Computed values

half-Heusler MnPtSn(111) surface
functional: RPBE
O adsorption energy (RPBE): 0.925 eV

inverse trirutile Cr2WO6 (P42/mnm)
functional: HSE06
atomic volume: 10.3 Å^3/atom
experiment: volume = 10.28 Å³/atom (diffraction)

YGaN$_2$ (Pna2$_1$)
functional: HSE06
ΔE$_f$: -1.01 eV atom⁻¹

La$_2$CoSn$_4$ (Amm2)
functional: r2SCAN
magnetic moment per atom: 0.00 μB per atom

Ag2O3 (Fdd2)
functional: r2SCANh
magnetic moment per atom: 0.00 μB per atom

LuIrGe (Pnma)
functional: r2SCAN
atomic volume: 17.8 Å^3/atom
experiment: volume = 17.65 Å³/atom (diffraction)

VMo4Ge3 (I4/mcm)
functional: r2SCAN
bulk modulus B: 219 GPa

orthorhombic ZnGeN2 (Pna21)
functional: r2SCAN
atomic volume: 11.4 Å^3/atom
experiment: volume = 11.40 Å³/atom (diffraction)

ScTi$_2$PtN (I4/mcm)
functional: r2SCAN
elongation of the equilibrium crystal habit: 1
degree of flatness of the equilibrium particle shape: 1.01
Wulff area ratio A$_{hkl}$/A$_{total}$ for the dominant form: 28 %
Wulff-shape surface energy Σγ_hkl A$_{hkl}$/ΣA_hkl: 2.24 J/m²
nanoparticle formation energy (size 5 nm): -1.185 eV atom⁻¹
Wadell sphericity of the Wulff polyhedron: 0.95

Sr$_2$PtGe (Cmcm)
functional: r2SCAN+rVV10
density ρ: 7.37 g/cm3
energy above the convex hull of competing phases: 64 meV atom⁻¹
cohesion energy: 4.28 eV atom⁻¹
electronic density of states at the Fermi level N(E$_F$): 0.17 per eV per atom

Gd3MgN (Pm-3m)
functional: r2SCAN+rVV10
atomic volume: 23.7 Å^3/atom

La2MgTiO6 (P21/c)
functional: HSE06
ΔE$_f$: -3.40 eV atom⁻¹

Ta$_2$Ge(210) surface (Pnma)
functional: the study of adsorption in HSE06+D4 (starting from r2SCAN's structures)
adsorption energy of oxygen from HSE06 with the D4 dispersion correction: -2.54 eV

RbCaSb (P4/nmm)
functional: r2SCAN
ΔE$_f$: -1.00 eV atom⁻¹

AgIrS$_2$ (R$\bar{3}$m)
functional: a search for surface states (r2SCAN+rVV10)
calculated part of the energy gap E$_g$ taken up by surface states: 0.24 eV
calculated extension of filled surface states into the gap from the valence band edge: 0.23 eV
calculated extent of unoccupied surface states into the band gap: 0.01 eV

Co2B (I4/mcm)
functional: r2SCAN
calculated bandgap energy: 0.00 eV
experiment: band gap = 0 eV (a metal, no gap)

N$_3$SeS$_4$Cl$_5$ (P2$_1$/c)
functional: r2SCAN+rVV10
ΔE$_f$: -0.03 eV atom⁻¹

β-LiGaO$_2$, neutral vacant O site, under oxygen-rich conditions
functional: r2SCAN
defect formation enthalpy ΔH$_f$: 4.59 eV

BaNiZn$_2$(041) surface (Cmcm), nonmagnetic calculation
functional: r2SCAN
electron work function: 2.96 eV

BaSrZnWO$_6$ (F$\bar{4}$3m)
functional: HSE06
ΔE$_f$: -2.49 eV atom⁻¹

Rh$_7$Pt$_3$ (C2/m)
functional: r2SCAN
atomic volume: 14.2 Å^3/atom

HfTi$_2$N$_2$ (R$\bar{3}$m)
functional: r2SCAN
bulk modulus B: 219 GPa

Ba$_2$Mg$_7$(0001) surface (R$\bar{3}$m)
functional: r2SCAN+rVV10
electron work function: 2.39 eV

Cu2HgSnTe3S (#8), (20-1) surface
functional: r2SCAN+rVV10
surface energy: 0.46 J/m²